With revTPSS, we obtain for Ba3Ta2Se9 in P21/c a lattice constant a of 7.336 Å, a lattice constant b of 12.463 Å, a lattice constant c of 17.591 Å and a cell angle β of 97.10 degrees. When it is measured, a = 7.358, b = 12.374, c = 17.593 Å (monoclinic Ba3TM2Se9 type, 273 K, single-crystal XRD, on the paper's own axes).
With LDA, we obtain for perovskite HoCoO$_{3}$ a lattice constant a of 5.383 Å, a lattice constant b of 7.197 Å and a lattice constant c of 4.976 Å. When it is measured, a = 5.416, b = 7.375, c = 5.144 Å (diffraction, on the paper's own axes).
With revPBE+D3, we obtain for chalcopyrite ZnSiAs$_{2}$ a lattice constant a of 5.562 Å and a lattice constant c of 10.822 Å. In experiments on it, a = 5.61, c = 10.88 Å.
Calculations on tetragonal Fe$_{2}$B with r2SCANh yield a lattice constant a of 5.088 Å and a lattice constant c of 4.289 Å. Measurements on Fe2B (I4/mcm) find a = 5.1, c = 4.24 Å (CuAl2 type (C16)).
Calculations on mullite-type Bi$_{2}$Ga$_{4}$O$_{9}$ with SCAN yield a lattice constant a of 7.951 Å, a lattice constant b of 8.311 Å and a lattice constant c of 5.905 Å. Measurements on Bi2Ga4O9 (Pbam) find a = 7.46, b = 8.058, c = 5.747 Å (293 K, diffraction, on the paper's own axes).
With vdW-DF3-opt2, we obtain for chalcopyrite CdSnAs$_{2}$ in I$\bar{4}$2d a lattice constant a of 6.157 Å and a lattice constant c of 12.084 Å. As measured, it has a = 6.094, c = 11.918 Å (chalcopyrite, x-ray diffraction).
With HSEsol, we obtain for trigonal Se in P3$_{2}$21 a lattice constant a of 4.333 Å and a lattice constant c of 4.936 Å. Measurements on it find a = 4.366, c = 4.954 Å (diffraction).
With B3LYP, we obtain for Cu3PS4 in Pmn21 a lattice constant a of 7.448 Å, a lattice constant b of 6.459 Å and a lattice constant c of 6.180 Å. Measurements on it find a = 7.289, b = 6.334, c = 6.083 Å (single crystal, 296 K, single-crystal XRD, on the paper's own axes).
With r²SCAN, we obtain for PrPt in Pnma a lattice constant a of 7.432 Å, a lattice constant b of 4.601 Å and a lattice constant c of 5.742 Å.
With revPBE+D3, we obtain for Cu$_{2}$MnIn in Fm$\bar{3}$m a lattice constant a of 6.080 Å. When it is measured, a = 6.206 Å (L21, 298 K).
Calculations on diamond cubic Si in Fd$\bar{3}$m with rVV10 yield a lattice constant a of 5.490 Å. Experiment gives Si (Fd-3m) a = 5.42 Å (diamond, 290 K).
With MS2, we obtain for C15 TmPt$_{2}$ a lattice constant a of 7.529 Å. Experiment gives it a = 7.556 Å (MgCu2 type (C15)).
Calculations on willemite-type Zn$_{2}$GeO$_{4}$ with r²SCAN yield a lattice constant a of 14.269 Å and a lattice constant c of 9.527 Å. Experiment gives it a = 14.22, c = 9.48 Å.
With BLYP, we obtain for C15 ErPt$_{2}$ a lattice constant a of 7.786 Å. As measured, it has a = 7.575 Å (diffraction).
Calculations on half-Heusler TiCoSn with HSEsol yield a lattice constant a of 5.908 Å. When it is measured, a = 6.009 Å (diffraction).
With rev-vdW-DF2, we obtain for Ti$_{3}$GeC$_{2}$ in P6$_{3}$/mmc a lattice constant a of 3.085 Å and a lattice constant c of 17.771 Å. Experimentally, it has a = 3.09, c = 17.764 Å (powder X-ray diffraction).